Compound  Space group  System  experiment  Method  Remark  Result
MnCaAsBr  Pmm2  -  -  DFT-HSE06  not the ground state  magnetic moment per atom 1.25 Bohr magnetons per atom
GaInSb2  F-43m  -  -  PET-MAD-S 1.6 (machine-learned potential)  -  polycrystalline P-wave velocity 3.692 km s⁻¹; transverse elastic wave velocity in the polycrystal 2.072 km s⁻¹; ΘD (elastic) 216.2 K
SnMn6GeC2  P4/mmm  -  -  revPBE  -  maximum spin magnetic moment on a single atom 2.063 Bohr magnetons
ScKF4  I-4m2  -  -  DFT-r2SCAN  -  formation energy -3.71 eV/atom
baddeleyite-type TiO2  P21/c  -  -  DFT-PBEsol  -  shortest Ti nearest-neighbor distance 1.871 angstrom
cubic perovskite SnBaO3  -  uniaxially strained by -1.5% along [110]  -  rigid-ion Morse (force field)  -  lowest zone-center optical phonon frequency (negative if imaginary) 138.0 1/cm
ZnTe  F-43m  -  volume = 28.22 Å³/atom (diffraction)  DFT-PBE  -  mean atomic volume 29.5 Å^3/atom
Sn2CuAg  P-3m1  -  -  PW91  -  DOS within ~0.2 eV of EF 0.361 states/eV per atom; mean Fermi velocity ⟨vF⟩ 10.21 10⁵ m/s
Ni2TiSrSb2  R3m  -  -  DFT-PBEsol  doubtful: it includes the strain energy of another functional's geometry  formation energy -0.60 eV/atom
gamma-CuBr  F-43m  -  band gap = 2.91 eV (γ, 298 K, direct)  DFT-r2SCAN  -  calculated E_gap 0.90 eV
AlGaPSb  P3m1  -  -  PBE+D3  -  second-order elastic constant C33 139.9 GPa; second-order elastic constant C44 28.33 GPa; Hill-averaged Poisson ratio 0.258; empirical-model Hv 5.483 GPa; polycrystalline P-wave velocity 5.186 km s⁻¹; transverse elastic wave velocity in the polycrystal 2.963 km s⁻¹
InGaMgO4  R3m  -  -  DFT-PBE  doubtful  hole effective mass (harmonic mean over directions) 2.901 m0
Tl3AsSe3  R3m  fixed Tl3AsS3 cell  -  DFT-r2SCAN  -  average electron effective mass 0.27 m0
CoS2  Pa-3  -  saturation moment per atom = 0.28 μB (bulk, printed per Co atom)  DFT-PBEsol  -  magnetic moment per atom 0.28 Bohr magnetons per atom
In8GeSiO16  P-1  -  -  HSE06@PBE  -  calculated E_gap 2.66 eV
TiZrPb2O6  Pmm2  uniaxially strained by -1.5% along [100]  -  DFT-PBEsol  -  cell parameter a 3.947 angstrom; b lattice parameter 7.942 angstrom; c-axis lattice parameter 4.327 angstrom; crystallographic density Dx 7.950 g/cm3; average nearest-neighbor distance 2.030 angstrom; shortest Zr–neighbor distance in the first coordination shell 1.957 angstrom